compound & space group & system & functional & remark & result & measured \\
\hline
hexagonal close-packed metallic lead & - & - & PBE & - & volume 32 Å³/atom & volume = 29.31 Å³/atom (diffraction) \\
Ni$_3$Sn$_2$Bi$_2$ & C2/m & (010) in-plane biaxial strain of -1% & PBEsol & - & volume 19 Å³/atom & - \\
Hf4S7Se & P3m1 & -0.75% biaxial strain in the (0001) plane & HSE06@PBE & - & calculated smallest direct gap 1.740 eV & - \\
TaMo2 & Fmmm & - & LDA & - & density of states within about 0.2 eV of the Fermi level 0.535 states/eV per atom & - \\
Hf2TaNbC4 & C2/m & +1.12% shear strain between [010] and [100] & r²SCAN & - & density of states within about 0.4 eV of the Fermi level 0.277 states/eV per atom; energy relative to the unstrained cell 1.015 meV/atom; shear stress 2.489 GPa & - \\
neodymium oxide chloride & Cmme & +2% axial strain in the [100] direction & PBE & - & net magnetic moment 0.0 μB/atom & - \\
Al$_2$GeSiO$_7$ & Cm & - & revPBE & doubtful: it includes the strain energy of another functional's geometry & formation energy -2.3 eV/atom & - \\
Al$_4$N$_3$F$_3$ & C2 & +2% equibiaxial strain in (001), other strain components zero & r²SCAN & - & mean electron effective mass 0.36 m_e & - \\
MnFe$_3$ & Pm-3m & (001) in-plane biaxial strain of +1% & PBE & doubtful & lowest optical phonon at the zone centre (negative if imaginary) 142.2 cm⁻¹ & - \\
Sc$_2$PbHfO$_6$ & R-3 & external pressure of 3 GPa & HSE06 & - & calculated band gap 4.4 eV & - \\
Bi2Se2Te & - & sheet, +0.8% biaxial strain in its plane & HSE06@PBE & - & electron affinity 4.5 eV & - \\
Ge$_2$SiN$_4$ & Cc & external pressure of 8 GPa & PBE & - & mean electron effective mass 0.34 m_e & - \\